Computed values

orthorhombic Pd$_2$CuSn in #51 by WC (remark: doubtful: it includes the strain energy of another functional's geometry) -> formation energy per atom -0.32 eV atom⁻¹
monoclinic C$_{18}$H$_{14}$N$_2$S$_4$ in #14, biaxial ε$_∥$ = -1%, (100) plane by r2SCAN+D3(BJ) -> a-axis length 8.481 Å, b lattice parameter 12.68 Å, cell length c 7.850 Å, density ρ 1.561 g/cc, mean NN distance 1.249 Å, shortest center-to-vertex distance in the S coordination polyhedron 1.719 Å [measured: C18H14N2S4 (P21/c): a = 8.506, b = 13.054, c = 7.966 Å (295 K, X-ray diffraction, on the paper's own axes)]
ZrSeTe in C2/m, -1.6% uniaxial strain along [010] by HSE06+D3(BJ) -> average DOS within approximately ±0.2 eV of the Fermi level 0.046 states/eV per atom
tetragonal CaB$_2$Se$_4$ in #87 by DFT-HSE06 -> theoretical E$_g$^dir 3.281 eV, orientationally averaged effective hole mass (harmonic average) 0.708 m_0